DFT results

Calculations on cubic CrAu$_{3}$ (Pm$\bar{3}$m) with PBEsol yield an E$_{form}$ of 0.1 eV per atom. With MS-B86bl, we obtain for InAl2P3 (I-4m2) (-1% biaxial strain in the (001) plane) a strain energy per atom of 1.708 meV per atom and an average in-plane stress (σ$_{xx}$ + σ$_{yy}$)/2 (tensile > 0) of -1.287 GPa. Calculations on monoclinic Al$_{4}$S$_{4}$TeSe (Cm) (biaxially strained by -4.5% in the (100) plane, cell otherwise fixed) with r2SCAN+D3(BJ) (remark: without LO-TO splitting) yield a top zone-centre optical mode of 545 1/cm. With PET-MAD-S 1.6 (machine-learned potential), we obtain for cubic BaTiF$_{6}$ (Fm$\bar{3}$m) (remark: without LO-TO splitting) a top zone-centre optical mode of 637 1/cm. With PBEsol, we obtain for tetragonal LiBa$_{4}$CuC$_{2}$O$_{10}$ (I$\bar{4}$2m) a calculated E$_{g}$ of 1.1 eV. With PBEsol, we obtain for rutile WO$_{2}$ (P4$_{2}$/mnm) ((100)-plane biaxial strain: -1%) a V/N of 11 Å³ per atom. Experiment gives unstrained WO2 (P21/c) a volume of 11.09 Å³/atom (diffraction). Calculations on HfSnPtSe6 (R3) (+1.2% biaxial strain in the (0001) plane) with r2SCAN+D3(BJ) yield a lowest zone-center optical phonon frequency (negative if imaginary) of 32.60 1/cm. With PET-OMat-S (machine-learned potential), we obtain for tetragonal Ti$_{2}$CuGe (P4/mmm) ((001)-plane biaxial strain: -0.5%) a V/N of 15 Å³ per atom. With MACE-MPA-0 (machine-learned potential), we obtain for Sc2MnRu2Sn (P-3m1) (remark: without LO-TO splitting) a top zone-centre optical mode of 228 1/cm. With r²SCAN, we obtain for hexagonal Pt (P6$_{3}$/mmc) a basal-plane ρλ of 3.701 10⁻¹⁶ Ω m², a ρλ along the c-axis of 9.497 10⁻¹⁶ Ω m² and an E − E$_{fcc}$ of 31.69 meV per atom. With r²SCAN, we obtain for Be2CuInTe4 (I-42m) a static dielectric constant ε$_{0}$ of 11. With PBEsol, we obtain for MoVSi (P4/nmm) a lowest zone-center optical phonon frequency (negative if imaginary) of 126.4 1/cm.